DFT results

When MgMn2P2 (space group P-3m1) is calculated with DFT-PBEsol, the density is 4.514 g/cm³, the mean distance to the nearest neighbour is 2.299 Å, the lattice constant a is 3.682 Å, the lattice constant c is 6.146 Å and the mean distance from the Mg site to its 6 nearest neighbours is 2.720 Å.

We ran DFT (r2SCAN) on Si₄Ge₃C (space group Cm) and found that its density is 3.901 g/cm³, its mean distance to the nearest neighbour is 2.171 Å, its lattice constant a is 12.31 Å, its lattice constant b is 3.708 Å, its lattice constant c is 6.482 Å and its β of the conventional cell is 100.1 °.

When Y4In3GaSe2 (space group Pm) is calculated with DFT (r2SCAN), the density is 6.138 g/cm³, the mean distance to the nearest neighbour is 2.830 Å, the lattice constant a is 7.531 Å, the lattice constant b is 4.339 Å, the lattice constant c is 8.080 Å and the β of the conventional cell is 108.1 °.

When CuAu-ordered copper indium sulfide is calculated with DFT (r2SCAN), the density is 4.746 g/cm³, the mean distance to the nearest neighbour is 2.357 Å, the lattice constant a is 3.932 Å, the lattice constant c is 5.488 Å and the shortest distance from Cu to another atom is 2.314 Å. Experiment gives it a = 3.932, c = 5.498 Å (single crystal, single-crystal X-ray diffraction). Experiment gives CuInS2 (chalcopyrite, I-42d) a density of 4.75 g/cm³.

We ran DFT (r2SCAN) on Ta₃W₅N₈ (space group C2/m) and found that its density is 15.87 g/cm³, its mean distance to the nearest neighbour is 2.194 Å, its lattice constant a is 9.855 Å, its lattice constant b is 5.746 Å, its lattice constant c is 5.815 Å and its β of the conventional cell is 90.07 °.

When CdHfAs₂ (space group R3̄m) is calculated with DFT (r2SCAN), the density is 8.401 g/cm³, the mean distance to the nearest neighbour is 2.763 Å, the lattice constant a is 3.904 Å, the lattice constant c is 19.80 Å and the mean distance from the Cd site to its 6 nearest neighbours is 2.857 Å.

We ran DFT-PBEsol on CaZnGe (space group P6₃/mmc) and found that its density is 4.702 g/cm³, its mean distance to the nearest neighbour is 2.692 Å, its lattice constant a is 4.247 Å, its lattice constant c is 8.051 Å and its mean distance from the Ge site to its 3 nearest neighbours is 2.452 Å.

We ran DFT (r2SCAN) on nitinol (space group P4/nmm) and found that its density is 6.581 g/cm³, its mean distance to the nearest neighbour is 2.482 Å, its lattice constant a is 3.087 Å, its lattice constant c is 5.643 Å and its mean distance from the Ti site to its 14 nearest neighbours is 2.811 Å. Experimentally, TiNi (austenite, Pm-3m) has a density of 6.45 g/cm³.

We ran DFT (r2SCAN) on ScAgCuZn (space group F-43m) and found that its density is 7.322 g/cm³, its mean distance to the nearest neighbour is 2.748 Å, its lattice constant a is 6.346 Å and its mean distance from the Zn site to its 8 nearest neighbours is 2.748 Å.

When ZnCdSe2 (space group P3m1) (2 + 2 superlattice) is calculated with DFT (r2SCAN), the density is 5.419 g/cm³, the mean distance to the nearest neighbour is 2.522 Å, the lattice constant a is 4.153 Å, the lattice constant c is 13.78 Å, the mean distance from Cd to its 4 nearest neighbours is 2.621 Å and the mean distance from Zn to its 4 nearest neighbours is 2.498 Å.

When ordered Mg₀.₅Cd₀.₅ (space group P4/mmm) is calculated with DFT (r2SCAN), the density is 5.409 g/cm³, the mean distance to the nearest neighbour is 3.032 Å, the lattice constant a is 3.273 Å, the lattice constant c is 3.918 Å and the mean distance from the Mg site to its 12 nearest neighbours is 3.112 Å.

We ran DFT (r2SCAN) on W2IrPt (space group I4/mmm) and found that its density is 20.83 g/cm³, its mean distance to the nearest neighbour is 2.733 Å, its lattice constant a is 3.865 Å, its lattice constant c is 8.059 Å and its mean distance from the Pt site to its 12 nearest neighbours is 2.772 Å.

When Ca6Ge2O (space group Fm-3m) is calculated with hybrid DFT (HSE06), the density is 3.013 g/cm³, the mean distance to the nearest neighbour is 2.592 Å, the lattice constant a is 9.603 Å and the mean distance from the Ge site to its 12 nearest neighbours is 3.395 Å.

We ran DFT-PBEsol on CuAgHgSiSeTe₃ (space group P1) and found that its density is 6.519 g/cm³, its mean distance to the nearest neighbour is 2.503 Å, its lattice constant a is 6.115 Å, its lattice constant b is 6.146 Å, its lattice constant c is 7.228 Å and its mean distance from the Cu site to its 4 nearest neighbours is 2.499 Å.

We ran DFT (r2SCAN) on Zr₃CN₂ (space group Cm) and found that its density is 6.818 g/cm³, its mean distance to the nearest neighbour is 2.307 Å, its lattice constant a is 7.975 Å, its lattice constant b is 3.185 Å, its lattice constant c is 6.242 Å and its β of the conventional cell is 105.5 °.

We ran hybrid DFT (HSE06) on LiCuInAlTe₂S₂ (space group P1) and found that its density is 4.429 g/cm³, its mean distance to the nearest neighbour is 2.421 Å, its lattice constant a is 5.811 Å, its lattice constant b is 5.890 Å, its lattice constant c is 7.044 Å and its mean distance from Te to its 4 nearest neighbours is 2.689 Å.

When TiAuGa (space group F4̄3m) is calculated with DFT (r2SCAN), the density is 9.432 g/cm³, the mean distance to the nearest neighbour is 2.620 Å, the lattice constant a is 6.051 Å and the mean distance from the Ti site to its 4 nearest neighbours is 2.620 Å.

When antimony pentaselenide (space group Fdd2) is calculated with DFT-PBEsol, the density is 3.946 g/cm³, the mean distance to the nearest neighbour is 2.499 Å, the lattice constant a is 13.34 Å, the lattice constant b is 30.08 Å, the lattice constant c is 5.357 Å and the mean distance from the Sb site to its 3 nearest neighbours is 2.634 Å.

We ran DFT-PBEsol on Sc₃Ni₂Cd (space group P4/mmm) and found that its density is 5.881 g/cm³, its mean distance to the nearest neighbour is 2.757 Å, its lattice constant a is 3.148 Å, its lattice constant c is 10.39 Å and its mean distance from the Cd site to its 14 nearest neighbours is 3.168 Å.

We ran DFT (r2SCAN) on Ti₂ZnSn (space group P4/mmm) and found that its density is 6.815 g/cm³, its mean distance to the nearest neighbour is 2.865 Å, its lattice constant a is 4.052 Å, its lattice constant c is 4.153 Å and its mean distance from the Sn site to its 12 nearest neighbours is 2.889 Å.

We ran DFT (r2SCAN) on LuHfPd₂ (space group Pm) and found that its density is 12.08 g/cm³, its mean distance to the nearest neighbour is 2.764 Å, its mean distance from Lu to its 7 nearest neighbours is 2.863 Å and its mean distance from Hf to its 7 nearest neighbours is 2.852 Å.

When KSbTe₂ (space group R3̄m) is calculated with DFT (r2SCAN), the density is 4.816 g/cm³, the mean distance to the nearest neighbour is 3.212 Å, the lattice constant a is 4.479 Å, the lattice constant c is 24.77 Å and the mean distance from the K site to its 6 nearest neighbours is 3.536 Å.

We ran DFT (r2SCAN) on Nb₂RhNiCu₂Al₂ (space group P4̄m2) and found that its density is 7.830 g/cm³, its mean distance to the nearest neighbour is 2.616 Å, its lattice constant a is 4.292 Å, its lattice constant c is 6.085 Å and its mean distance from the Nb site to its 14 nearest neighbours is 2.805 Å.

When FeB-type hafnium monosilicide is calculated with DFT (r2SCAN), the density is 10.13 g/cm³, the mean distance to the nearest neighbour is 2.578 Å, the lattice constant a is 6.865 Å, the lattice constant b is 3.774 Å, the lattice constant c is 5.226 Å and the shortest distance from Hf to another atom is 2.702 Å. Measurements on HfSi (Pnma) find a density of 10.27 g/cm³ (FeB type) and a = 6.889, b = 3.772, c = 5.223 Å (diffraction, on the paper's own axes).

When ordered Cd₀.₇₅Zn₀.₂₅Se (space group I4̄2m) is calculated with DFT (r2SCAN), the density is 5.488 g/cm³, the mean distance to the nearest neighbour is 2.535 Å, the lattice constant a is 6.019 Å, the lattice constant c is 12.00 Å and the mean distance from Cd to its 4 nearest neighbours is 2.653 Å.

We ran hybrid DFT (HSE06) on Ca₄MgTe₂S₃ (space group Imm2) and found that its density is 3.453 g/cm³, its mean distance to the nearest neighbour is 2.842 Å, its lattice constant a is 4.109 Å, its lattice constant b is 6.024 Å, its lattice constant c is 20.83 Å and its mean distance from S to its 6 nearest neighbours is 2.908 Å.

When ScZn₅ (space group F4̄3m) is calculated with DFT (r2SCAN), the density is 6.579 g/cm³, the mean distance to the nearest neighbour is 2.688 Å, the lattice constant a is 7.214 Å and the mean distance from the Zn site to its first shell of neighbours is 2.740 Å.

When nickel disulfide (space group P3̄m1) is calculated with r²SCAN+rVV10, the density is 4.319 g/cm³, the mean distance to the nearest neighbour is 2.252 Å, the lattice constant a is 3.345 Å and the mean distance from the S site to its 3 nearest neighbours is 2.252 Å. Experimentally, NiS2 (vaesite, Pa-3) has a density of 4.45 g/cm³ (calculated from X-ray cell).

We ran rVV10 on Sn₂GaSbS₅ (space group R3m) and found that its density is 4.420 g/cm³, its mean distance to the nearest neighbour is 2.638 Å, its lattice constant a is 3.874 Å, its lattice constant c is 51.09 Å and its mean distance from the Ga site to its 6 nearest neighbours is 2.618 Å.

When Sc₅Au (space group C2/m) is calculated with DFT (r2SCAN), the density is 5.078 g/cm³, the mean distance to the nearest neighbour is 2.925 Å, the lattice constant a is 11.23 Å, the lattice constant b is 3.464 Å, the lattice constant c is 7.655 Å and the β of the conventional cell is 112.1 °.

We ran DFT (r2SCAN) on Sn₃HfO₈ (space group C2/m) and found that its density is 7.499 g/cm³, its mean distance to the nearest neighbour is 2.061 Å, its lattice constant a is 9.559 Å, its lattice constant b is 6.420 Å, its lattice constant c is 4.782 Å and its β of the conventional cell is 90.18 °.

We ran DFT (r2SCAN) on LiAuMoO₄ (space group I4̄) and found that its density is 5.566 g/cm³, its mean distance to the nearest neighbour is 1.878 Å, its lattice constant a is 5.038 Å, its lattice constant c is 8.554 Å and its mean distance from the Au site to its 4 nearest neighbours is 2.330 Å.